DFT results

crystal; symmetry; system; expt.; functional; remark; result
Sc2Ir3Zn; P-3m1; -; -; PET-OMat-S (machine-learned potential); -; formation energy -0.7 eV/atom
Sr2HfS4; I4/mmm; -; -; optPBE-vdW; -; "hole mass (harmonic mean over directions) 0.818 m_e; shear modulus (Hill average) 31.10 GPa; Young's modulus (Hill average) 80.05 GPa; elastic constant C11 130.4 GPa; elastic constant C12 23.80 GPa"
ZnSiSb2; I-42d; -; -; GLLB-SC; -; hole mass (harmonic mean over directions) 0.115 m_e
Pt2Ni2AgIrAl6; I4mm; -; -; GGA-PBEsol; doubtful: the cell and its end members may not have kept one structure; energy of mixing from PtNiAgAl3 and PtNiIrAl3 in the P4mm structure 14.90 meV/atom
monoclinic Ag3NbS2TeSe; Cm; +2% (001) biaxial strain, out-of-plane dimension fixed; -; r²SCAN; -; "lowest optical phonon at the zone centre (negative if imaginary) 40.54 cm⁻¹; mean electronic relative permittivity 5.202; long-wavelength refractive index (mean over directions) 2.281"
orthorhombic TiIn; Pmma; -; -; r²SCAN; -; elastic Debye temperature 328.9 K
rhombohedral Cd4ZnS5; R3m; -; -; PBEsol0; -; calculated band gap 2.8 eV
TiSiC2; P63mc; -; -; LDA; doubtful: it includes the strain energy of another functional's geometry; formation energy -0.1 eV/atom
Ti4Al3; P6/mmm; +3% shear strain between [1-100] and [0001]; -; HSE; -; "density of states within about 0.2 eV of the Fermi level 0.392 states/eV per atom; energy relative to the unstrained cell 4.680 meV/atom; shear stress 3.088 GPa"
tetragonal AgCu2AsS4; I-42m; -; -; rev-vdW-DF2; -; volume 20 Å³/atom
A15 Mo3Ge; -; -; band gap = 0 eV (A15, a metal, no gap); HSE; -; calculated band gap 0.0 eV
MgCdAt4; I41/a; -; -; rVV10; -; bulk modulus 16 GPa
scheelite-type yttrium vanadate; -; -; YVO4 (tetragonal, I41/amd): refractive index = 2.1 (single crystal, average index), size of the birefringence = 0.23 (single crystal, at 589 nm); r²SCAN; -; "lowest optical phonon at the zone centre (negative if imaginary) 151.8 cm⁻¹; mean electronic relative permittivity 4.598; long-wavelength refractive index (mean over directions) 2.144; birefringence (extraordinary less ordinary index) -0.093"
monoclinic Al4N3P; Pm; ε_biax = +1.5% in the (001) plane; -; HSE; -; volume 13 Å³/atom
litharge (plumbous oxide); -; -0.8% uniaxial deformation along [100]; unstrained PbO (P4/nmm): volume = 19.65 Å³/atom (30 K, diffraction); r²SCAN+rVV10; -; volume 20 Å³/atom
monoclinic SnF2Cl2; P2/c; under 4.5 GPa pressure; -; r²SCAN+D3(BJ); -; calculated smallest direct gap 2.950 eV
trigonal BaCoSiO6; P312; using the BaIrSiO6 cell parameters; -; HSE12s; doubtful: the run may have ended in a false, metastable or unconverged electronic or spin state; calculated band gap 0.0 eV
tetragonal NiPdZn2As2; P-4m2; -0.75% uniaxial deformation along [100]; -; r²SCAN; -; density of states within about 0.2 eV of the Fermi level 0.327 states/eV per atom
KBaV2O6; Fm-3m; -; -; GGA-PBEsol; -; "density of states within about 0.2 eV of the Fermi level 0.215 states/eV per atom; shear modulus (Hill average) 126.2 GPa; Young's modulus (Hill average) 310.8 GPa; elastic constant C11 344.6 GPa; elastic constant C12 117.3 GPa; elastic constant C44 135.2 GPa"
cubic Zr6PtPd; Pm-3; -; -; LDA; -; formation energy -0.5 eV/atom
orthorhombic Y2MnFe3Al4C2; Fmmm; -; -; r²SCAN; without LO-TO splitting; highest zone-center phonon frequency 707 cm-1
tetragonal TiAu4; I4/m; +1.5% uniaxial deformation along [100]; -; EAM (force field); -; volume 17 Å³/atom
tetragonal Na2TlNbO4; I-42m; -; -; r²SCAN+D3(BJ); -; hole mass (harmonic mean over directions) 1.983 m_e
InCl; P63/mmc; -; -; vdW-DF3-opt1; without LO-TO splitting; highest zone-center phonon frequency 98 cm-1